Computed values

GeSb2S4 (R3m) was studied in PBE0 (remark: doubtful: the step to a band edge, which was taken from another method's bands, may not hold here), where its computed E_gap equals 0.61 eV.
Within HSE06@PBE, cubic ordered Ga0.25Al0.75N (P-43m) (-1% (001) biaxial strain) is found to have a computed E_gap of 4.62 eV. Experimentally, Ga0.25Al0.75N (alloy, wurtzite, P63mc) has a band gap of 5.25 eV (film, 300 K, deep-UV photoluminescence).
tetragonal Ba2HgZnO4 (P4/mmm) (+2% (001) biaxial strain, out-of-plane dimension fixed) was studied in PBE (remark: doubtful: the gap is so narrow that the bands may be crossed or inverted), where its computed E_gap equals 0.08 eV.
Within PBE, monoclinic SnGe7Si4 (Cm) (-1.5% (010) biaxial strain) is found to have a computed E_gap of 0.00 eV.
trigonal ordered Al0.5In0.5N (P3m1) was studied in HSE06@PBE, where its computed E_gap equals 1.58 eV. Measurements on Al0.5In0.5N (alloy, wurtzite, P63mc) find an optical gap of 2.56 eV (film, sputtered on sapphire, degenerate n-type 10^20-10^21 cm-3, Burstein-Moss shifted).
orthorhombic InGaPSb (Pmm2) (-0.8% (001) biaxial strain) was studied in rSCAN, where its computed E_gap equals 0.00 eV.
rhombohedral ordered Mg0.5Zn0.5O (R-3m) (under uniaxial strain of +2.4% in the [0001] direction, other dimensions fixed) was studied in r2SCAN, where its computed E_gap equals 2.89 eV. Experiment gives Mg0.5Zn0.5O (alloy) a band gap of 4.5 eV (film).
hexagonal Li3Bi (P63/mmc) was studied in HSE06@PBE, where its computed E_gap equals 0.89 eV. In experiments on Li3Bi (Fm-3m), the band gap is 0.7 eV (thermal gap).
orthorhombic Sr2Ca2Bi2O (Imm2) was studied in PBE, where its computed E_gap equals 0.85 eV.
Within HSEsol, trigonal KMgNiO6I (P312) (+3.6% (0001) biaxial strain, out-of-plane dimension fixed) is found to have a computed E_gap of 3.77 eV.
InBr3 (P21/c) was studied in rev-vdW-DF2, where its computed E_gap equals 2.20 eV.
Within PBE+D3(BJ), B6N5Sb (Cm) is found to have a computed E_gap of 0.00 eV.
monoclinic ordered Ta0.5Nb0.5Bi (C2) was studied in AM05, where its computed E_gap equals 0.00 eV.
Within PBEsol, hexagonal ordered NiS0.5Se0.5 (P-6m2) (at p = 1.5 GPa) is found to have a computed E_gap of 0.00 eV.
Within HSE06@PBE, SiO2 (C2) is found to have a computed E_gap of 7.56 eV. In the lab, SiO2 (phase not stated) shows a band gap of 9.0 eV (300 K).
monoclinic CuMnV2S7 (C2) was studied in PBEsol, where its computed E_gap equals 0.00 eV.
Within HSEsol, orthorhombic ordered LaCl1.5I1.5 (Amm2) (-1.5% axial strain in the [100] direction) is found to have a computed E_gap of 2.67 eV.
Within HSE06@PBE, tetragonal Sr2BiNbO6 (I4/m) is found to have a computed E_gap of 3.48 eV.
Within PBE, Gd2MnAlO6 (R-3) is found to have a computed E_gap of 0.00 eV.
monoclinic ordered CdS0.5Se0.5 (Cm) was studied in HSE06@PBE, where its computed E_gap equals 1.67 eV.
Within PBEsol, trigonal TiTaN2 (P3m1) (+2.4% (0001) biaxial strain, out-of-plane dimension fixed) is found to have a computed E_gap of 0.00 eV.
Within HSE06, CuAu-ordered InGaSb2 (P-4m2) is found to have a computed E_gap of 0.15 eV. Measurements on Ga0.5In0.5Sb (alloy, F-43m) find a band gap of 0.43 eV.
rock-salt KF was studied in HSE03, where its computed E_gap equals 7.68 eV. Experiment gives it a band gap of 10.8 eV.
tetragonal PbSc2SnO6 (P4/mmm) (in the PbTi2SnO6 lattice) was studied in PBEsol, where its computed E_gap equals 0.00 eV.